Ca3Cu2Zn2P4 [P-3m1], neutral Ca vacancy (next to 6 Cu and 6 P), 33-atom cell; HSE; theoretical largest gap near E_F 0.648 eV; theoretical energy separation between the highest filled and lowest empty states 0.000 eV
monoclinic ThBaK₂S₄ [No. 10], point defect Nb(Th), on 1 of 4 sublattice sites; HSE (remark: doubtful); theoretical largest gap near E_F 1.891 eV
ordered inverse spinel TiZn₂O₄, point defect Bi(Zn) (6-fold site), on 1 of 8 sublattice sites; HSE (remark: doubtful: the cell isn't fully relaxed); theoretical largest gap near E_F 1.456 eV; theoretical energy separation between the highest filled and lowest empty states 1.456 eV; net μ_spin per cell 1 μ_B; highest spin magnetic moment among all atomic sites 0.736 μ_B [lab value: undoped TiZn2O4 (cubic inverse spinel, Fd-3m): optical gap 3.44 eV (direct Tauc plot, phase assigned within multiphase powder, diffuse reflectance Tauc plot)]
rhombohedral NiMnCa₃O₆ [No. 167]; HSEsol (remark: not the ground state); theoretical largest gap near E_F 4.053 eV; theoretical energy separation between the highest filled and lowest empty states 4.053 eV; highest spin magnetic moment among all atomic sites 2.711 μ_B [lab value: ordered moment 2.2 μB (for Mn, neutron powder diffraction)]
rhombohedral ZnPdLa₂O₆ [No. 148], neutral point defect V(La), 30 atoms per supercell; EV93 (remark: doubtful); theoretical largest gap near E_F 1.136 eV
zinc-blende InSb [F-43m], Gd substituting for In, 12.5% Gd; r2SCAN0; theoretical largest gap near E_F 1.442 eV; theoretical energy separation between the highest filled and lowest empty states 1.442 eV; net μ_spin per cell 7 μ_B; highest spin magnetic moment among all atomic sites 7.131 μ_B [lab value: undoped InSb (sphalerite, F-43m): band gap 0.17 eV (300 K, direct)]
orthorhombic Na₂CsH₃ [No. 71], neutral point defect V(Cs), 30 atoms per supercell; HSE (remark: doubtful: the run may have ended in a false, metastable or unconverged electronic or spin state); theoretical largest gap near E_F 4.109 eV; theoretical energy separation between the highest filled and lowest empty states 0.000 eV
triclinic Ga₂In₂P₃As [No. 1]; r²SCAN; theoretical largest gap near E_F 0.810 eV; theoretical energy separation between the highest filled and lowest empty states 0.810 eV
orthorhombic CrSbSe₃ [No. 62], point defect Hg(Sb), on 1 of 8 sublattice sites; HSE; theoretical largest gap near E_F 0.835 eV; theoretical energy separation between the highest filled and lowest empty states 0.000 eV; net μ_spin per cell 23 μ_B; highest spin magnetic moment among all atomic sites 3.221 μ_B [lab value: undoped CrSbSe3 (Pnma): band gap 0.7 eV (polycrystal, resistivity against temperature)]
rhombohedral RhYH₆ [No. 166], point defect Sr(Y), on 1 of 8 sublattice sites; HSE; theoretical largest gap near E_F 1.808 eV; theoretical energy separation between the highest filled and lowest empty states 0.000 eV
In4Al3PAs6 [R3m]; HSE; theoretical largest gap near E_F 1.201 eV; theoretical energy separation between the highest filled and lowest empty states 1.201 eV
tetragonal ScNaRb₂Br₆ [No. 87], neutral point defect V(Br) (4-fold site), 30 atoms per supercell; GGA-PBEsol; theoretical largest gap near E_F 3.347 eV; theoretical energy separation between the highest filled and lowest empty states 0.000 eV